With PBEsol, we obtain for AgBiO2 (C2/m) (+2.4% uniaxial strain along [001]) a mean atomic volume of 18 Å³/atom.

Calculations on tetragonal ordered Sc₀.₅Al₀.₅N (P4/mmm) with PBEsol yield a computed electronic band gap of 0.6 eV.

Calculations on rhombohedral Cd₇S₂Se₅ (R3m) with PBE+D3(BJ) (remark: doubtful: it includes the strain energy of another functional's geometry) yield a formation energy per atom of -0.6 eV per atom.

With PBEsol, we obtain for trigonal Co₁₁Pd₃ (P3m1) (biaxially strained by -1.2% in the (0001) plane) a mean atomic volume of 11 Å³/atom.

Calculations on tetragonal Li₂MgZrO₄ (I4̄m2) (-0.8% uniaxial deformation along [001]) with PBEsol yield a strain energy E_s of 0.184 meV/atom and a uniaxial normal stress (compression negative) of -0.785 GPa.

With PET-OMAD-S (machine-learned potential), we obtain for rhombohedral TaRu (R3̄m) a mean atomic volume of 16 Å³/atom. In the lab, TaRu (P4/mmm) shows a volume of 15.96 Å³/atom (diffraction).

Calculations on monoclinic NaInI₂O₆ (Pc) (biaxially strained by +0.75% in the (001) plane) with PBEsol yield a directionally averaged hole effective mass (harmonic mean) of 1.428 m0, a strain energy E_s of 0.351 meV/atom and an average of the two in-plane principal stresses (tension taken as positive) of 0.483 GPa.

With PBE, we obtain for monoclinic ordered CoPdGe₀.₅Si₁.₅ (Pm) (lattice parameters set to Co₂Ni₂GeSi₃ values) a near-Fermi-level density of states (DOS, window half-width ≈ 0.2 eV) of 0.257 states/eV per atom.

With revPBE, we obtain for Ti2TaRu3 (P4/mmm) (remark: doubtful) a near-Fermi-level density of states (DOS, window half-width ≈ 0.2 eV) of 0.521 states/eV per atom.

With WC, we obtain for a sheet of NbTeSe a near-Fermi-level density of states (DOS, window half-width ≈ 0.2 eV) of 1.035 states/eV per atom.

With PBE+D3, we obtain for trigonal Bi₂Te (P3̄m1) (biaxially strained by -0.75% in the (0001) plane) a mean atomic volume of 34 Å³/atom.

With MACE-MPA-0 (machine-learned potential), we obtain for monoclinic YInGa₂Al₂N₆ (Cm) a mean atomic volume of 13 Å³/atom.